Simulation summary

When orthorhombic ordered W₀.₇₅Mo₀.₂₅O₃ (space group #25) is calculated with DFT-r2SCAN, the a-axis lattice constant is 5.311 Å, the b is 10.62 Å, the c lattice constant is 3.979 Å, the density ρ is 6.208 g/cm3, the average distance from each atom to its closest neighbor is 1.820 Å and the shortest Mo nearest-neighbour distance is 1.708 Å.

We ran r²SCAN+D3(BJ) on AuCN (space group R3m) (remark: doubtful: two programs disagree under rev-vdW-DF2) and found that its a-axis lattice constant is 6.085 Å.

We ran PET-OMat-S (machine-learned potential) on monoclinic PbSn₄S₅ (space group #12) (remark: without LO-TO splitting) and found that its highest phonon wavenumber at q = 0 (without LO–TO splitting) is 209 cm^-1.

When CaSiN2 (space group I-42d) is calculated with MACE-MPA-0 (machine-learned potential), the VRH shear modulus G is 67.11 GPa, the isotropic Young's modulus in the Voigt–Reuss–Hill (VRH) scheme is 172.4 GPa, the second-order elastic constant C11 is 314.4 GPa, the second-order elastic constant C12 is 47.83 GPa, the second-order elastic constant C13 is 103.6 GPa and the second-order elastic constant C33 is 134.2 GPa.

When tetragonal FeCo₃ (space group #123) (at the lattice parameters of FeRu₃) is calculated with DFT-r2SCAN (remark: doubtful), the orbital contribution to the magnetic moment of the most magnetic element is 0.060 μB.

When Ni3Fe (Pm-3m) is measured, the volume is 11.14 Å³/atom (diffraction). We ran DFT-PBEsol on orthorhombic Ni₃Fe (space group #47) and found that its atomic volume is 10.6 A^3/atom.

We ran DFT-HSE06 on tetragonal URh₂Si₂ (space group #139) ((110)-plane biaxial strain: +1.2%) and found that its calculated electronic band gap is 0.00 eV.

We ran SG4 on HgCdSTe (space group R3m) (+2% biaxial strain in the (0001) plane) and found that its lowest zone-centre optic mode frequency (negative when imaginary) is 21.62 cm^-1.

We ran DFT-r2SCAN on hexagonal NbMoN₂ (space group #187) and found that its bulk modulus is 348 GPa.

When orthorhombic TiWO₅ (space group #26) (-0.75% strain applied along the [100] axis) is calculated with DFT-PBEsol, the energy difference ΔE with respect to the unstrained lattice is 0.467 meV/atom and the applied uniaxial stress (σ > 0 for tension) is -1.018 GPa.

When rhombohedral YSc₂In₂N₅ (space group #160) (+1.5% strain applied along the [0001] axis) is calculated with PET-OMAD-S (machine-learned potential), the energy difference ΔE with respect to the unstrained lattice is 2.504 meV/atom and the applied uniaxial stress (σ > 0 for tension) is 4.374 GPa.

We ran r²SCAN+rVV10+SOC on Pb4Cd2O4BrCl3 (space group P1) and found that its calculated electronic band gap is 2.52 eV.

When tetragonal HfTiCu (space group #129) is calculated with DFT-r2SCAN, the a-axis lattice constant is 3.066 Å, the c lattice constant is 10.73 Å, the density ρ is 9.546 g/cm3 and the average distance from each atom to its closest neighbor is 2.724 Å.

We ran SCAN+rVV10 on rhombohedral Ga₆PAs₅ (space group #146) and found that its strong optical absorption onset E_onset at 10 μm⁻¹ is 2.254 eV, its R(589 nm) is 36.22 %, its RI at 589 nm is 4.003, its imaginary refractive index (589 nm) is 0.270, its RI at 193 nm is 1.240 and its imaginary refractive index (193 nm) is 2.855.

When monoclinic C₁₆H₆F₄N₂O₂ (space group #14) is calculated with PET-OMat-S+D3(BJ) (machine-learned potential), the lowest zone-centre optic mode frequency (negative when imaginary) is 48.31 cm^-1.

When AgF2H (space group R-3m) (+2% biaxial strain in the (0001) plane) is calculated with DFT-PBEsol, the atomic volume is 14.0 A^3/atom.